Computed values

MgZnO₂ (R3̄m, rhombohedral) was studied in PBE+D3(BJ), where its theoretical E_gap equals 2.43 eV. When MgZnO2 (alloy, P63mc) is measured, the band gap is 4.5 eV (film).
InGa₂AlSe₆ (Cm, monoclinic) was studied in DFT-LDA (remark: doubtful: it includes the strain energy of another functional's geometry), where its formation enthalpy equals -0.51 eV/atom.
WAsI (Pm) (-4.5% biaxial strain in the (001) plane) was studied in r2SCAN+D3(BJ), where its average volume per atom equals 21.9 Å³ per atom.
Within HSE, Ti₂N₂Se (Cmc2₁, orthorhombic) is found to have a theoretical E_gap of 1.61 eV.